At the TM level, ordered AlAs0.6Sb0.4 (space group Imm2, No. 44) ((001) plane strained biaxially by +1%) shows an E(ε) − E(0) of 1.453 meV/atom and an average of the two in-plane principal stresses (tension taken as positive) of 0.925 GPa.
According to r2SCAN+D3(BJ), Mo2SSe2Te (space group Pm) (+1% biaxial strain in the (001) plane) has a lowest q = 0 optical phonon frequency ν_opt (minus sign if imaginary) of 104.4 cm^-1.
At the r²SCAN level, RbAg2YCl6 (space group R-3, No. 148) shows a lowest q = 0 optical phonon frequency ν_opt (minus sign if imaginary) of 33.59 cm^-1, a direction-averaged optical dielectric constant of 2.686, a direction-averaged n(0) of 1.639 and a birefringence (ne − no) of -0.161.
According to r²SCAN, YSc2InN (space group P4/mmm, No. 123) (uniaxial strain ε = +0.75% along [110]) has a cell parameter a of 4.518 Å, a c of 4.743 Å, a ρ_calc of 5.277 g/cc, a mean nearest-neighbour distance of 2.466 Å, a minimum first-shell distance around N of 2.259 Å and a d_max from N to its first coordination shell of 2.371 Å.
According to r2SCAN+SOC, Ag2TlBiI4Br2 (space group P1, No. 1) has an enthalpy of formation of -0.62 eV/atom.
According to GAM, ordered Ta0.5Nb0.5As2 (space group Cm, No. 8) has a V/N of 17.9 A^3/atom.
According to SCAN+rVV10, NiIr2 (space group P-3m1, No. 164) (in the RuIr2 lattice) has a density of electronic states g(E) within roughly 0.2 eV on either side of the Fermi level of 0.723 states/eV per atom, a Fermi-surface average of vF of 5.264 10⁵ m/s, a spin polarization around the Fermi energy of 3.02 % and a highest spin magnetic moment among all atomic sites of 0.924 μ_B.
At the PBEsol+D3(BJ) level, Na2AgCl3 (space group Immm, No. 71) (biaxially strained by +2% in the (001) plane, cell otherwise fixed) shows a lowest q = 0 optical phonon frequency ν_opt (minus sign if imaginary) of 49.44 cm^-1.
At the r²SCAN level, TiVMo2O6 (space group R3) (remark: doubtful) shows a V/N of 10.7 A^3/atom.
Experiment gives In0.25Ga0.75N (alloy, wurtzite, P63mc) a band gap of 2.71 eV (film, spectroscopic ellipsometry). According to GLLB-SC, ordered In0.25Ga0.75N (space group Amm2, No. 38) ((001) plane strained biaxially by -2%) has a theoretical Eg^dir of 1.697 eV.
According to LDA, RhSn2 (space group Fm-3m, No. 225) has a bulk elastic modulus of 124 GPa.
According to GGA-PBEsol, EuCa3Zn2 (space group P4mm, No. 99) has a magnetic moment of 1.19 μB/atom.
At the HSE level, BaW2O6 (space group C2/m, No. 12) shows a lowest q = 0 optical phonon frequency ν_opt (minus sign if imaginary) of 82.15 cm^-1.
According to LDA, ordered Ba0.5Ca0.5WO4 (space group I-4, No. 82) (remark: doubtful) has an orientationally averaged effective hole mass (harmonic average) of 2.424 m_0.
At the r²SCAN level, AuSi2P3 (space group Imm2) (remark: without LO-TO splitting) shows a maximum zone-center phonon frequency (no LO-TO splitting) of 524 cm^-1.
According to GGA-PBEsol, Cu2SnSTe2 (space group Cmc21, No. 36) has a V/N of 25.0 A^3/atom.
At the GGA-PBEsol level, ordered MgSe0.25Te0.75 (space group I-42m, No. 121) ((001) plane strained biaxially by -1.6%) (remark: without LO-TO splitting) shows a maximum zone-center phonon frequency (no LO-TO splitting) of 299 cm^-1.
At the optB88-vdW level, ordered PtS1.5Te0.5 (space group P3m1, No. 156) ((0001) plane strained biaxially by -1.5%) shows a theoretical bandgap energy of 0.00 eV.
According to LDA, Hf2TiN (space group P63/mmc, No. 194) has an enthalpy of formation of -1.06 eV/atom.
At the r²SCAN level, ordered WAl0.5In0.5O4 (space group Cm, No. 8) shows a frequency of the highest optical mode at Γ in the computed cell of 865.0 cm^-1 and a WAlO4–WInO4 mixing energy (C2/m endmembers as reference) of 18.27 meV/atom.
At the WC level, FeIr4Ge3 (space group P4/mmm, No. 123) shows a magnetic moment of 0.41 μB/atom.
At the MS2 level, LiScPtSn (space group F-43m, No. 216) shows a V/N of 16.8 A^3/atom.
At the WC level, NaRhSe2 (space group R3m, No. 160) shows a CBM effective mass of 0.25 m_0.
At the r²SCAN level, AuInS2 (space group Pmn21) shows a ρ_calc of 6.159 g/cc, a mean nearest-neighbour distance of 2.421 Å, a cell parameter a of 4.067 Å, a lattice constant b of 8.693 Å, a c of 5.733 Å and a mean bond length between the Au site and its 4 nearest neighbours of 2.679 Å.